First-principles data

When a nanosheet of ordered GaSe0.5S0.5 [P3m1] (3 layers) is calculated with HSE06@PBE (remark: doubtful), the E_vac − E_CBM is 4.20 eV.
When a (100) slab of beta-LiGaO2 (8.1 Å film) is calculated with HSE06@PBE, the E_vac − E_CBM is 3.33 eV.
We ran GGA-PBE on the (0001) surface of hexagonal Na3Sb [P63/mmc] (18.9 Å film) and found that its E_vac − E_CBM is 2.28 eV. Measurements on Na3Sb (P63/mmc) find an electron affinity of 2.1 eV.
When a (11-20) slab of LiYNCl [R3m] (3.5 Å film) is calculated with GGA-PBE, the E_vac − E_CBM is 1.78 eV.
When a nanosheet of Au2WS4 [P-42m] (1 layer) is calculated with GGA-PBE, the E_vac − E_CBM is 3.74 eV.
When a (11-20) slab of CuGaAsBr [R3m] (6.1 Å film) is calculated with PBE+D4, the E_vac − E_CBM is 4.28 eV.
We ran HSE06@PBE on a (100) slab of HfO2 (about 8 Å thick) and found that its E_vac − E_CBM is 2.52 eV.
When a nanosheet of Zr4S4TeSe3 is calculated with GGA-PBEsol, the E_vac − E_CBM is 5.14 eV.
When the (110) surface of AlN [F-43m] (9.3 Å film) is calculated with GGA-PBEsol, the E_vac − E_CBM is 3.11 eV. When AlN (wurtzite, P63mc) is measured, the electron affinity is 1.9 eV (298 K).
We ran r2SCAN+D4 on the (0001) surface of alpha-Al2O3 [R-3c] (4.4 Å film) and found that its E_vac − E_CBM is 1.79 eV. Experiment gives Al2O3 (amorphous) an electron affinity of 3 eV.
We ran r2SCAN+D3(BJ) on a nanosheet of BiAsSe2Te [R3m] (2 layers) (remark: doubtful) and found that its E_vac − E_CBM is 4.90 eV.
When the (11-20) surface of Na3ClI2 [P-3m1] (6.6 Å film) is calculated with GGA-PBE, the E_vac − E_CBM is 2.46 eV.
We ran GGA-PBE on a (11-20) slab of ordered Mg0.5Zn0.5Se (about 8 Å thick, with Te for the outermost Se) and found that its E_vac − E_CBM is 3.51 eV.
When a (110) slab of zinc-blende CdS [F-43m] (14.4 Å film) is calculated with r²SCAN, the E_vac − E_CBM is 4.38 eV. Experimentally, CdS (P63mc) has an electron affinity of 4.8 eV (single crystal, photoemission).
When a (110) slab of galena (PbS) (12.5 Å film) is calculated with r2SCAN+rVV10, the E_vac − E_CBM is 3.33 eV. Measurements on PbS (Fm-3m) find an electron affinity of 4.6 eV (300 K).
When the (001) surface of NaBH4 [P42/nmc] (8.7 Å film) is calculated with r²SCAN, the E_vac − E_CBM is 0.53 eV.
We ran HSE on the (001) surface of TeO2 [P43212] (5.6 Å film) and found that its E_vac − E_CBM is 4.48 eV.
We ran r2SCAN+D3(BJ) on a nanosheet of ordered MoSe1.25S0.75 [Cm] (2 layers) (remark: doubtful) and found that its E_vac − E_CBM is 4.01 eV.
When a (11-20) slab of GeSi2 [P3m1] (7.8 Å film, hydrogen-capped) is calculated with HSE03, the E_vac − E_CBM is 3.29 eV.
We ran LDA on a (010) slab of In2GaP2As [Imm2] (18.4 Å film) and found that its E_vac − E_CBM is 4.53 eV.
When a nanosheet of In3AlGa2Se6 is calculated with GGA-PBE (remark: doubtful), the E_vac − E_CBM is 4.53 eV.
We ran PBE+D3(BJ) on a nanosheet of Ge3H and found that its E_vac − E_CBM is 3.95 eV.
We ran GGA-PBEsol on the point defect V_O⁰ (3-fold site) in a sheet of HAlO2 (32-atom cell) (remark: doubtful) and found that its E_vac − E_CBM is 1.41 eV.
We ran PBE+D3 on a nanosheet of In2Ga4SeS5 [Cm] (1 layer) (remark: doubtful) and found that its E_vac − E_CBM is 4.20 eV.
We ran revPBE+D3(BJ) on the point defect Se_Te (site 1 of 3) in a sheet of BiSb3S3Te3 (1 in 6) (remark: doubtful) and found that its E_vac − E_CBM is 3.97 eV.
When a sheet of 2H-SnS2 [P-3m1] (2 layers) is calculated with HSE03, the E_vac − E_CBM is 5.05 eV. Measurements on SnS2 (P-3m1) find an electron affinity of 4.2 eV.
When a sheet of PbSnS2 is calculated with GGA-PBEsol (remark: doubtful), the E_vac − E_CBM is 2.63 eV.
We ran vdW-DF-cx on a (110) slab of LiAlF4 [P-43m] (5.9 Å film) and found that its E_vac − E_CBM is 3.00 eV.
We ran GGA-PBE on a (100) slab of stannite Cu2CdGeSe4 (14.3 Å film) and found that its E_vac − E_CBM is 4.79 eV.
When a nanosheet of ordered W0.5Mo0.5Se2 [Pmma] (1 layer) is calculated with GGA-PBE, the E_vac − E_CBM is 3.65 eV.
We ran HSE06@PBE on a nanosheet of ordered AlTe0.5Se0.5 (remark: doubtful) and found that its E_vac − E_CBM is 3.26 eV.
When a nanosheet of Zn2PI [R3m] (1 layer) is calculated with PBE+D3 (remark: doubtful), the E_vac − E_CBM is 3.29 eV.